Calculated properties

Pd2 Y3 Zn1 in #123
functional: PET-OMat-S (machine-learned potential)
remark: without LO-TO splitting
maximum zone-center phonon frequency (no LO-TO splitting): 163 1/cm

W3TiSi8 in P4/mmm
functional: r2SCAN
mean atomic volume: 13.5 A^3/atom

Al3 As2 Cd3 Sb1 Se3 in #8
functional: PET-MAD-S 1.6 (machine-learned potential)
bulk modulus B: 55 GPa

B2 NiAl in Pm-3m
functional: PBEsol
mean atomic volume: 11.7 A^3/atom
experimental value: volume = 11.96 Å³/atom (diffraction)

rhombohedral perovskite KNbO3, +2.4% biaxial strain in the (11-20) plane
functional: DD-PBE0
calculated Eg (direct): 4.960 eV

Cr7 V1 in #139
functional: PBEsol
bulk modulus B: 272 GPa

Ge1 O6 Y2 Zn1 in #146
functional: PBEsol
lowest q = 0 optical phonon frequency ν_opt (minus sign if imaginary): 147.6 1/cm
mean electronic dielectric constant ε∞: 4.580
long-wavelength index of refraction (isotropic average): 2.140
optical birefringence (extraordinary minus ordinary): -0.061

Al3 Hf1 Mn1 Ti1 Zr1 in #156
functional: LDA
calculated Eg: 0.00 eV

CoNi5 in Cmmm
functional: vdW-DF-cx
remark: doubtful: it includes the strain energy of another functional's geometry
formation energy per atom: 0.00 eV/atom

cubic ZrC
functional: MS-B86bl
N(E) within ~0.2 eV of EF: 0.144 states/eV per atom

TiSi in P21/m
functional: r²SCAN+SOC
N(E) within ~0.4 eV of EF: 0.438 states/eV per atom

Cs1 Nb1 O3 in #160
functional: MACE-MPA-0 (machine-learned potential)
remark: doubtful: the cell is unstable against strain in DFT
elastic stiffness constant C11: 125.3 GPa
elastic stiffness constant C12: 41.35 GPa
elastic stiffness constant C13: 10.82 GPa
elastic stiffness constant C33: 146.4 GPa
elastic stiffness constant C44: 6.68 GPa

Be2 Mg1 Se4 Zn1 in #82
functional: LDA
formation energy per atom: -0.86 eV/atom

TlGeP in P3m1
functional: PET-MAD-S 1.6 (machine-learned potential)
mean atomic volume: 26.2 A^3/atom

Bi1 Mn2 in #129
functional: r2SCAN
remark: not the ground state; doubtful
formation energy per atom: 0.06 eV/atom

Cd1 Se1 Te1 Zn1 in #156, -4.5% biaxial strain in the (0001) plane
functional: B3LYP
mean atomic volume: 28.5 A^3/atom